wurtzstannite CZTS by hybrid DFT (HSE06) → calculated bandgap energy 1.4 eV
Sc4P2SbAsO16 (space group Immm), +1.2% uniaxial strain along [010] by hybrid DFT (HSE06) → calculated bandgap energy 2.8 eV
gadolinium trihydride (space group P6_3/mmc, #194), (0001) in-plane biaxial strain of -1% by DFT-PBEsol → ε_zz (z normal to the (0001) plane) 0.228 %
CuCNS (space group P63mc) by r²SCAN0 → calculated bandgap energy 3.9 eV [lab value: band gap = 3.6 eV]